## IrAsTe in P2_13
r²SCAN+rVV10 results
B_0: 158 GPa

## Ga4Pt2Li in R-3m
DFT-r2SCAN results
ρ: 10.28 g cm⁻³
energy relative to competing phases: -18 meV/atom
total density of states (TDOS) at E_F: 0.32 per eV per atom

## PZT 75/25 in R3m
DFT-HSE06 results
enthalpy of formation: -2.5 eV/atom

## oxygen monofluoride in C2/c, (11-1) facet
r²SCAN+rVV10 results
E_surf: 0.1 J m⁻²

## molybdenum dioxide in P31m
DFT-HSE06 results
enthalpy of formation: -1.7 eV/atom
lab value: MoO2 (P21/c): formation enthalpy = -587.9 kJ/mol (298 K, Kubaschewski thermochemical tables)

## Zn10PbSn in I41/amd
DFT-r2SCAN results
ρ: 7.87 g cm⁻³
energy relative to competing phases: 81 meV/atom
crystal binding energy relative to isolated atoms: 1.64 eV/atom
total density of states (TDOS) at E_F: 0.30 per eV per atom

## In2Te3Se2 in Cm
r²SCAN+rVV10 results
volume per atom: 32 Å^3/atom

## ZrSnSe3 in R-3
r²SCAN+rVV10, without spin-orbit coupling, over all directions results
electron effective mass: 0.68 m₀

## Pt2GeTe in Pmc2_1
r²SCAN+rVV10 results
ρ: 12.37 g cm⁻³
energy relative to competing phases: 180 meV/atom
crystal binding energy relative to isolated atoms: 4.93 eV/atom
total density of states (TDOS) at E_F: 0.38 per eV per atom

## LiAlO2 in Pna21
DFT-r2SCAN results
volume per atom: 10 Å^3/atom
lab value: LiAlO2 (P41212): volume = 10.43 Å³/atom (345 K, diffraction)

## Pd4Mg4LiGeSb3 in Pmm2
r²SCAN+rVV10 results
ρ: 6.57 g cm⁻³
crystal binding energy relative to isolated atoms: 3.63 eV/atom
total density of states (TDOS) at E_F: 0.30 per eV per atom

## Pb3BiNiNb3O13 in Pc
DFT-r2SCAN results
enthalpy of formation: -2.1 eV/atom